compound; space group; theory; result; measured
NiAl₂O₃(O₂); C2/c, no. 15; r2SCAN+U; "ρ 4.49 g/cm3; energy relative to competing phases 116 meV atom⁻¹"; -
NbCu2; P6/mmm; r2SCAN; "shear modulus 89.2 GPa; modulus of elasticity in tension 230 GPa"; -
Chevrel-phase Mo₃S₄; -; r2SCAN+rVV10; "ρ 5.20 g/cm3; E_coh per atom 5.11 eV per atom; DOS(EF) 0.542 per eV per atom"; density = 5.2 g/cm³ (X-ray density from lattice parameters)
Rh₂S₃; Pbcn, no. 60; HSE06; calculated band gap Eg 1.1 eV; band gap = 0.8 eV (300 K, thermal activation)